DFT results

[PET-OMat-S (machine-learned potential)] Ru₂CoCu (#25): formation energy = 0.23 eV per atom
[SevenNet-l3i5 (machine-learned potential)] Ti₃Ni₂Al₄ (#21): formation energy = -0.29 eV per atom
[GGA-PBEsol] Sr₂TiPbO₆ (#123): formation energy = -2.45 eV per atom
[PET-MAD-S 1.6 (machine-learned potential)] CuInS₂ (#12): formation energy = -0.49 eV per atom; vs measured: CuInS2 (I-42d): formation enthalpy = -221.7 kJ/mol
[LAK] YPtMg (#189) (remark: doubtful: it includes the strain energy of another functional's geometry): formation energy = -1.04 eV per atom
[GGA-PBE] PdNi3SiGe3 (Pm) (remark: doubtful: it includes the strain energy of another functional's geometry): formation energy = -0.35 eV per atom
[SevenNet-l3i5 (machine-learned potential)] Cs2LiGaI6 (P4/mmm): formation energy = -1.12 eV per atom
[PET-OMat-S (machine-learned potential)] Sc3B5N8 (Imm2) (remark: doubtful: it includes the strain energy of another functional's geometry): formation energy = -0.64 eV per atom